When W₄Ta in Fmmm is calculated with DFT (PBE), the E_f is -0.04 eV/atom.

When Co₁₂FeMn₃ in P4/mmm is calculated with PET-OMat-S (machine-learned potential), the E_f is 0.04 eV/atom.

We ran DFT (PBE) on Ge₄Te₃Se in Pm-3m and found that its E_f is -0.13 eV/atom.

We ran DFT (PBEsol) on ZnMg₃Se₄ in P3m1 (remark: doubtful: it includes the strain energy of another functional's geometry) and found that its E_f is -1.06 eV/atom.

We ran DFT (PBE) on Al₂V₃Ti₃C₄ in P3m1 and found that its E_f is -0.71 eV/atom.

We ran DFT (PBE) on Ni₆PtCa₃B₂ in R-3m and found that its E_f is -0.48 eV/atom.

We ran r2SCAN meta-GGA on SnSi₃C₂Ge₂ in Amm2 and found that its E_f is 0.41 eV/atom.

As measured, SiC (phase not stated) has a formation enthalpy of -65.3 kJ/mol (298 K). We ran SevenNet-0 (machine-learned potential) on B1 silicon carbide and found that its E_f is 0.46 eV/atom.

We ran PET-OMat-S (machine-learned potential) on GaB2N2P in P3m1 and found that its E_f is -0.30 eV/atom.

We ran DFT (PBE) on Zr₂PbSrO₆ in P4/mmm and found that its E_f is -2.83 eV/atom.

When NiPtFeMn in Pmmm is calculated with TPSS (remark: doubtful: it includes the strain energy of another functional's geometry), the E_f is -0.13 eV/atom.

When CuNiRu₂ in Cm is calculated with DFT (PBEsol), the E_f is 0.23 eV/atom.

When Cd₆S₄SeTe in P3m1 is calculated with r2SCAN meta-GGA, the E_f is -0.74 eV/atom.

When BaRh2B2 in I4/mmm is calculated with DFT (PBE), the E_f is -0.49 eV/atom.

When VAuO₂ in R-3m is calculated with DFT-LDA (remark: doubtful: it relaxed to a cell whose proportions differ from the given one's by over 8%), the E_f is -1.76 eV/atom.

We ran DFT (PBEsol) on NbTaS₅ in I4mm (remark: doubtful: it includes the strain energy of another functional's geometry) and found that its E_f is -0.50 eV/atom.

When NiMnP₂S₆ in C2 is calculated with DFT (PBE) (remark: doubtful: it includes the strain energy of another functional's geometry), the E_f is -0.31 eV/atom.

When LiSbS₂ in I4₁/amd is calculated with r²SCAN+D3(BJ) (remark: doubtful: it includes the strain energy of another functional's geometry), the E_f is -0.84 eV/atom.

We ran DFT (PBE) on NiPtGeSi in P2₁ (remark: doubtful: it includes the strain energy of another functional's geometry) and found that its E_f is -0.30 eV/atom.

We ran DFT-LDA on Cd₆SeTe₅ in Cmmm (remark: doubtful: it includes the strain energy of another functional's geometry) and found that its E_f is -0.23 eV/atom.

We ran LAK on WTiGe₂Si₂ in C2 (remark: doubtful: it includes the strain energy of another functional's geometry) and found that its E_f is -0.09 eV/atom.

In the lab, BiTe (P-3m1) shows a formation enthalpy of -34 kJ/mol (298 K, EMF of concentration cells). We ran PBE+D3(BJ) on bismuth monotelluride (BiTe) in P6₃/mmc (started as NiAs type) and found that its E_f is -0.05 eV/atom.

We ran DFT (PBE) on NiPt₇GeSi₇ in Pm and found that its E_f is -0.62 eV/atom.

We ran PW91 on Nb₂Ta₃HfN₆ in P3m1 (remark: doubtful: it includes the strain energy of another functional's geometry) and found that its E_f is -1.08 eV/atom.

When AuGaSn in I4mm is calculated with PET-OMat-S (machine-learned potential), the E_f is -0.06 eV/atom.

We ran RPBE on Sn₂Ge₃Si₃ in P3m1 and found that its E_f is 0.14 eV/atom.

We ran DFT-LDA on Ti₄NbN₅ in R-3m (remark: doubtful: it includes the strain energy of another functional's geometry) and found that its E_f is -2.03 eV/atom.

We ran PBE+D4 on Ga₃InS₄ in P3m1 (remark: doubtful: it includes the strain energy of another functional's geometry) and found that its E_f is -0.67 eV/atom.

We ran rSCAN on Pb₅Sn₂Si in P3m1 and found that its E_f is 0.26 eV/atom.

We ran MACE-MPA-0 (machine-learned potential) on AlAuFeMn in F-43m and found that its E_f is -0.11 eV/atom.

We ran PET-OMat-S (machine-learned potential) on Ga₂EuS₂Se₂ in Pm and found that its E_f is -1.07 eV/atom.

When HfZrSr₂O₆ in I4/m is calculated with DFT (PBE), the E_f is -3.36 eV/atom.